DFT results

Compound  Space group  System  Functional  Result  observed
(11-20) RbScTe2 surface  P6_3/mmc  6.4 Å thick layer  r²SCAN  surface energy 0.42 J/m²  -
ThSi2-type uranium disilicide  -  -  r²SCAN  volume 17.5 Å³ per atom  volume = 18.14 Å³/atom (diffraction)